η-Ta2N3 (Pnma): calculated and measured properties

Bulk modulus. Experiment gives 319 GPa (powder, experimental bulk modulus from cited work). Calculations give 347 GPa with DFT (r2SCAN).